Computed values

Li2MnBr2Cl2 [Pmm2] (m/n superlattice, m = 2, n = 2) was studied in DFT (PBEsol), where its electron effective mass equals 1.72 electron masses.
Within MACE-MPA-0 (machine-learned potential), MnCu4ZnGa2 [P4/mmm] is found to have a formation energy of -0.07 eV per atom.
Within HSE06 hybrid DFT, RbAgCdSe2 [I-4m2] is found to have a volume of 28.2 Å³ per atom.
Within EAM (force field), Ta3Fe2 [I4/mmm] is found to have a bulk modulus of 137 GPa.
Within MS-B86bl, Hf4Ga2BC [R3m] (1 + 1 superlattice) is found to have a density of states within about 0.4 eV of the Fermi level of 0.567 states/eV per atom.
Within r2SCAN meta-GGA, TiAlRu [Pmmm] (m/n superlattice, m = 1, n = 1) is found to have a density of states within about 0.4 eV of the Fermi level of 0.671 states/eV per atom.
Within AM05, AgInS2 (silver indium disulfide) [R3m] is found to have a density of states within about 0.4 eV of the Fermi level of 0.170 states/eV per atom.
Within PET-OMat-S (machine-learned potential), HfZrCdC [Amm2] (m/n superlattice, m = 1, n = 1) is found to have a volume of 17.5 Å³ per atom.
ZrMnGaC [P-6m2] was studied in DFT (PBEsol), where its magnetic moment equals 0.31 μB per atom.
Within DFT (PBEsol), GaPO4 (gallium(III) phosphate) [I-4] is found to have an onset of strong absorption (10 per μm) of 6.130 eV, a reflectance at 589 nm of 5.632 %, a refractive index at 589 nm of 1.622, an extinction coefficient at 589 nm of 0.000, a refractive index at 193 nm of 2.059 and an extinction coefficient at 193 nm of 0.280. In experiments on GaPO4 (cristobalite type), the refractive index is 1.56 (at 589 nm).
TiCd [P4/nmm] was studied in MACE-MPA-0 (machine-learned potential), where its volume equals 19.2 Å³ per atom. Experiment gives it a volume of 18.88 Å³/atom (diffraction).
Within SOGGA, CuAgIn2Te4 [Pm] (m/n superlattice, m = 1, n = 1) (remark: doubtful: it includes the strain energy of another functional's geometry) is found to have a formation energy of -0.12 eV per atom.
Cr2Co2SiGe [P-6m2] (m/n superlattice, m = 1, n = 1) was studied in DFT (PBEsol), where its formation energy equals -0.24 eV per atom.
Within r2SCAN meta-GGA, HfZrRu2N4 [P2/m] is found to have a mean distance from Ru to its 6 nearest neighbours of 2.181 Å.
K2Ga2O2TeS [Pmm2] (m/n superlattice, m = 1, n = 1) was studied in PBEsol+D3(BJ), where its formation energy equals -1.15 eV per atom.
Within HSE06 hybrid DFT, Zn4Ga2MgAl [C2/m] (m/n superlattice, m = 1, n = 1) is found to have a formation energy of 0.01 eV per atom.
Within r2SCAN+D4, a freestanding sheet of Mg2Ga2S5 (180°-twisted bilayer, S-on-S stacking) is found to have an ionization energy of 5.74 eV.
MoGeO2 [R-3m] was studied in BEEF-vdW, where its calculated band gap equals 0.00 eV.
Within DFT (PBEsol), KRbTiCl5 [Pmmm] (m/n superlattice, m = 1, n = 1) is found to have a formation energy of -1.87 eV per atom.
Within r2SCAN meta-GGA, SrCaMo2O8 [I-4] (m/n superlattice, m = 1, n = 1) is found to have a volume of 13.8 Å³ per atom.
MgZnO2 [P4/nmm] (2 + 2 superlattice) was studied in PET-OMat-S (machine-learned potential), where its bulk modulus equals 156 GPa.
Mg2C3 (dimagnesium tricarbide) [C2/m] was studied in HSEsol, where its calculated band gap equals 2.27 eV.
Within r2SCAN meta-GGA, CoSi [Pnma] is found to have a density of 6.368 g/cm³, a mean distance to the nearest neighbour of 2.264 Å, a lattice constant a of 5.247 Å, a lattice constant b of 2.893 Å, a lattice constant c of 5.981 Å and a mean distance from Co to its 10 nearest neighbours of 2.480 Å. In the lab, CoSi (FeSi type, P213) shows a density of 6.506 g/cm³.
HfNiGe [P-6m2] was studied in DFT (PBEsol), where its reflectance at 589 nm equals 44.48 %, its refractive index at 589 nm equals 3.047, its extinction coefficient at 589 nm equals 2.361, its refractive index at 193 nm equals 1.743 and its extinction coefficient at 193 nm equals 2.216.
Within HSE06 hybrid DFT, YLuBi2O8 [P-1] (m/n superlattice, m = 2, n = 2) is found to have a density of 8.696 g/cm³, a lattice constant a of 6.603 Å, a lattice constant b of 6.602 Å and a lattice constant c of 7.762 Å.
Within WC, Zr3Ti3Sn2 [P-6m2] (m/n superlattice, m = 1, n = 1) is found to have a calculated band gap of 0.00 eV.
A freestanding sheet of GaTeSiAs (2L, parallel orientation, Te eclipsing Te) was studied in BEEF-vdW (remark: doubtful), where its ionization energy equals 5.61 eV.
Within HSE06 hybrid DFT, Ca2Eu2As2O [I4/mmm] (m/n superlattice, m = 1, n = 1) is found to have a magnetic moment of 2.00 μB per atom.
cubic perovskite calcium zirconium trioxide was studied in HSE06 hybrid DFT, where its formation energy equals -3.24 eV per atom. Experiment gives CaZrO3 (Pnma) a formation enthalpy of -1766.9 kJ/mol (298 K).
Within HSE06 hybrid DFT, Y3PSbAs [P4/mmm] (1 + 1 superlattice) is found to have a calculated band gap of 0.00 eV.
LaYAl2O6 [P4/mmm] (2 + 2 superlattice) was studied in DFT (PBEsol), where its hole mass (harmonic mean over directions) equals 1.507 m_e and its median energy of the optical transitions equals 8.467 eV.
Within mBJ, YBiIn2O6 [P-6m2] (2 + 2 superlattice) is found to have a hole mass (harmonic mean over directions) of 2.132 m_e.